[RPBE] RuSbAs (space group P212121), (102) facet: CO adsorption energy (RPBE) = -1.64 eV
[G0W0 with spin-orbit coupling] Hg3Cd4O6(OH)Cl (space group P21/c): calculated band-gap energy = 2.44 eV
[r2SCAN meta-GGA] CaAl3 intermetallic (space group Pm-3m), (211) facet: specific surface energy = 0.67 J/m²
[r2SCAN meta-GGA] strontium iridium oxide SrIr8O20 (space group P-421m): ρ_calc = 8.94 g/cc, decomposition energy ΔE_d (compound minus competing phases) = 59 meV per atom, cohesive energy per atom = 4.96 eV atom⁻¹
[r2SCAN meta-GGA] scandium cobalt germanide ScCo6Ge6 (space group P6/mmm): E_form = -0.21 eV atom⁻¹
[HSE06 hybrid DFT] potassium gold oxide K3AuO2 (space group P41212): calculated band-gap energy = 3.54 eV
[r2SCAN meta-GGA] fergusonite CeNbO4: ρ_calc = 6.03 g/cc, decomposition energy ΔE_d (compound minus competing phases) = -74 meV per atom, cohesive energy per atom = 7.01 eV atom⁻¹
[r2SCANh] delafossite LaCuO2 (space group R-3m): atomic volume = 18.0 Å3/atom [measured: volume 18.10 Å³/atom (diffraction)]